## rhombohedral Na2SnSbI (R3m)
HSE06+D3 results
computed minimum direct band gap: 1.90 eV
volumetric mass density: 4.60 g/cm³

## AlAsO4 (Cmmm)
HSE06 results
computed minimum direct band gap: 3.58 eV

## Mg2W3O8 (Cm)
HSE06 results
computed minimum direct band gap: 2.21 eV
computed band gap with SOC: 2.10 eV

## Hg4MoO5 (P2/c)
HSE06 results
computed minimum direct band gap: 2.25 eV
computed band gap with SOC: 1.90 eV

## CsBiUO6 (Imma)
HSE06 results
computed minimum direct band gap: 2.37 eV
volumetric mass density: 6.77 g/cm³
E_compound − E_competing phases: 55 meV/atom

## trigonal CsKPdC2 (P3m1)
HSE06 results
computed minimum direct band gap: 2.48 eV
computed band gap with SOC: 2.40 eV

## cubic LaNiBi (F-43m)
HSE06 results
computed minimum direct band gap: 1.37 eV

## monoclinic GaV3O9 (C2/c)
HSE06 results
computed minimum direct band gap: 3.99 eV

## perovskite KMgH3
HSE06 results
computed minimum direct band gap: 5.92 eV

## SiTe4 (P-4)
HSE06 results
computed minimum direct band gap: 0.40 eV

## RaSnSeS2 (Cmcm)
HSE06+D3 results
computed minimum direct band gap: 1.18 eV
computed band gap with SOC: 0.98 eV
volumetric mass density: 6.14 g/cm³
E_compound − E_competing phases: 68 meV/atom

## trigonal Li6Zn2In4Ga8Se12S5 (P-3m1)
HSE06 results
computed minimum direct band gap: 1.33 eV
computed band gap with SOC: 1.31 eV

## tetragonal K5Se3 (I4/m)
HSE06 results
computed minimum direct band gap: 1.69 eV
computed band gap with SOC: 1.54 eV

## triclinic Ni13O20 (P-1)
r2SCAN+U results
computed minimum direct band gap: 0.32 eV

## vysotskite (PdS)
r²SCAN results
computed minimum direct band gap: 0.30 eV
measured: band gap 1.6 eV

## monoclinic FeTaTe3 (P2_1/m)
HSE06 results
computed minimum direct band gap: 0.47 eV

## cubic Zn4B6O12S (I-43m)
r²SCAN results
computed minimum direct band gap: 5.37 eV

## rhombohedral CoAl(BO3)2 (R32)
r²SCAN results
computed minimum direct band gap: 1.85 eV

## trigonal Li2Ca5Si4S8 (P-3m1)
HSE06 results
computed minimum direct band gap: 1.65 eV

## SrTeO3 (P21/c)
HSE06 results
computed minimum direct band gap: 4.82 eV
volumetric mass density: 5.05 g/cm³
E_compound − E_competing phases: 31 meV/atom
measured: SrTeO3 (phase not stated): density 4.82 g/cm³

## cubic TeO2 (Fm-3m)
HSE06 results
computed minimum direct band gap: 3.59 eV
measured: TeO2 (alpha-TeO2 (paratellurite), P41212): smallest direct gap 3.79 eV (powder, diffuse reflectance spectroscopy)

## rhombohedral SnGeSeS (R3m)
HSE06 results
computed minimum direct band gap: 0.98 eV

## triclinic CaBi2O4 (P1)
HSE06 results
computed minimum direct band gap: 4.08 eV

## monoclinic YMnNbO6 (Cm)
HSE06 results
computed minimum direct band gap: 2.70 eV
computed band gap with SOC: 2.70 eV

## rhombohedral Pb2TeSe (R-3m)
HSE06 results
computed minimum direct band gap: 0.94 eV
measured: PbSe0.5Te0.5 (alloy, Fm-3m): band gap 0.3 eV (300 K, optical gap)

## triclinic Sc4Hf3O12 (P-1)
HSE06 results
computed minimum direct band gap: 6.09 eV
computed band gap with SOC: 6.01 eV

## trigonal NaCr(SeO3)2 (P3)
r2SCAN+U results
computed minimum direct band gap: 2.91 eV
computed band gap with SOC: 2.90 eV

## tetragonal BeSiN2 (P-4m2)
r²SCAN results
computed minimum direct band gap: 4.23 eV

## monoclinic La2ScGa5O12 (C2)
HSE06 results
computed minimum direct band gap: 5.21 eV
volumetric mass density: 5.66 g/cm³

## monoclinic SrBiGaTiO6 (Pm)
HSE06 results
computed minimum direct band gap: 4.54 eV

## monoclinic As2Te2Se (P2_1/c)
r2SCAN+D4 results
computed minimum direct band gap: 0.84 eV

## Hg2TaNbH2S4 (P3m1)
HSE06 results
computed minimum direct band gap: 0.95 eV